Calculated properties

Calculations on wurtzite InSb in P63mc (+3% shear strain between [0001] and [1-100]) with PBEsol+D3(BJ) (remark: without LO-TO splitting) yield a highest optical phonon frequency at Γ of 183 cm⁻¹. As measured, unstrained InSb (zinc blende, F-43m) has a highest zone-centre phonon of 180 cm⁻¹ (Raman spectroscopy).